Simulation summary

TiZrO₄ [C2/m] by PBEsol => theoretical largest gap near E_F 3.371 eV, theoretical gap between the highest occupied and lowest unoccupied levels 3.371 eV [measured: TiZrO4 (alloy, Pbcn): band gap = 3.65 eV (diffuse reflectance at room temperature)]
MgZnSe2, (11-20) film, about 8 Å thick, with O for the outermost Se by PBEsol => ionization energy 5.70 eV
MoTaTeSe₃, 2D sheet by PBEsol+SOC (remark: doubtful: it includes the strain energy of another functional's geometry) => alloy formation energy referenced to the corresponding TaMoTe₄ and TaMoSe₄ sheets -3.321 meV/atom
AlGaSbAs [R3m], (112̄0) surface plane, slab thickness = 4.2 Å by HSEsol => theoretical band-gap energy 2.18 eV
As₄S₃Se₃ [Cm], 2D sheet, 1L by PBEsol+D3(BJ) (remark: doubtful: it includes the strain energy of another functional's geometry) => E_form -0.03 eV/atom
beta-HgS [F-43m], (110) surface, 4.2 Å film by PBEsol => theoretical band-gap energy 1.21 eV [measured: HgS (F-43m): optical gap = 0.54 eV (film, absorption edge from transmission and reflection)]
fluorite CdF₂ [Fm3̄m], (111) surface plane, slab thickness = 15.6 Å by revTPSS => electron affinity χ 4.87 eV [measured: CdF2 (fluorite, Fm-3m): electron affinity = 4 eV (single crystal, photoemission yield)]
SnGe₄ [Cm], neutral vacancy on the tin sublattice, 30 atoms per supercell by PBEsol => D(E) averaged from about 0.4 eV below to about 0.4 eV above E_F 0.249 states/eV per atom
Si3CGe2 [P3m1], neutral Ge vacancy (site 1 of 4), 36-atom cell, from the pure elements by PW91 (remark: doubtful: it includes the strain energy of another functional's geometry) => defect formation energy 1.40 eV
orthorhombic GeS, 2D sheet, layer count 3 by rev-vdW-DF2 => electron band mass 1.55 m0
rock-salt NbC [Fm-3m], (001) surface, 9.0 Å film by r2SCAN => D(E) averaged from about 0.2 eV below to about 0.2 eV above E_F 0.352 states/eV per atom
InScSi₂O₇ [C2], neutral vacancy on the oxygen sublattice (site 3 of 4), 33-atom simulation cell, with respect to the elemental phases by PBEsol => defect formation energy 5.31 eV
La2S3 [Pnma] by LDA => volume 23.6 Å^3/atom [measured: volume = 25.78 Å³/atom (diffraction)]
CoW₂B₂ [Immm], (100) surface plane, slab thickness = 6.3 Å by PET-OMat-S (machine-learned potential) => E_surf 3.95 J m-2
SbAs [R3m], (112̄0) surface plane, slab thickness = 6.1 Å by LDA => ionization energy 4.89 eV
ReTaS₄ [Pm], 2D sheet, layer count 3 by PBE+D3(BJ) (remark: doubtful) => ionization energy 5.24 eV
GdPt3 [Pm-3m], (111) surface, 4.7 Å film by PBEsol => E_surf 1.61 J m-2
GdNaO₂ [I4₁/amd], (001) surface plane, slab thickness = 5.3 Å by SevenNet-l3i5 (machine-learned potential) => E_surf 0.65 J m-2
MoWSi₄ [Cmmm] by PBE => unit-cell edge length a 4.558 Å, b-axis lattice constant 7.871 Å, unit-cell edge length c 4.560 Å
GaMg₂Be₉ [P6̄2m] by PBE (remark: doubtful: it includes the strain energy of another functional's geometry) => E_form 0.36 eV/atom
MnP-type ZrTe [Pnma] by WC => theoretical band-gap energy 0.00 eV
In2GaAlP3As [Cm] by LDA => alloy formation enthalpy from the R3m parent compounds Ga₃AlP₃As and In₃AlP₃As 20.19 meV/atom
NiNbO4 [P2/c], (001) surface, 7.5 Å film by optB88-vdW => electron affinity χ 6.77 eV
A15 PtNb₃ [Pm3̄n], neutral platinum on the niobium site, 32 atoms per supercell by PBEsol => mean radial displacement of the defect's first coordination shell (positive outward) -0.005 Å, max. displacement of host atoms 0.085 Å
TiHfO₄ [C2/m], (110) surface plane, slab thickness = 10.9 Å by PBE => electron affinity χ 3.97 eV
NbTaMgO₆ [P4̄2₁m], (001) surface plane, slab thickness = 9.2 Å by PBEsol => mean distance to the closest neighbouring atom 1.877 Å, slab thickness d between the centres of the outermost atoms 8.427 Å, shortest interatomic distance d_min 1.845 Å
cotunnite-type CaH₂ [Pnma], neutral vacancy on the hydrogen sublattice (11-fold site), 24-atom simulation cell, Ca-rich chemical potentials by PW91 (remark: doubtful: it includes the strain energy of another functional's geometry) => defect formation energy 0.35 eV
WVO4 [P-6m2], F substituting for O (next to 3 W), 1 in 16 by PBE+D3(BJ) => unit-cell edge length a 2.788 Å, unit-cell edge length c 9.654 Å, ⟨d⟩ from the doped site to its 3 NNs 2.156 Å, relative variation of the volume per atom -1.589 %
TiZrC₂ [Pmmn], (010) surface plane, slab thickness = 4.5 Å by PET-OMAD-S (machine-learned potential) => E_surf 1.77 J m-2
Li₂H₄O₂BrCl [P2₁/m] by SevenNet-0 (machine-learned potential) => arithmetic mean of the Voigt and Reuss shear moduli 12.08 GPa, VRH Young's modulus 31.11 GPa, frequency of the highest optical mode at Γ in the computed cell 3409 cm^-1, alloy formation enthalpy from the Cmcm parent compounds LiH₂OCl and LiH₂OBr 1.895 meV/atom, Poisson's ratio ν_H in the Hill approximation 0.288, longitudinal wave velocity of the polycrystalline aggregate 4.270 km/s
alpha-WSi₂, (001) surface plane, slab thickness = 11.8 Å by PBEsol (remark: doubtful: it includes the strain energy of another functional's geometry) => E_surf 2.80 J m-2
Sr₂CsAsCl₂ [P6̄m2] by PBEsol => theoretical largest gap near E_F 0.494 eV, theoretical gap between the highest occupied and lowest unoccupied levels 0.494 eV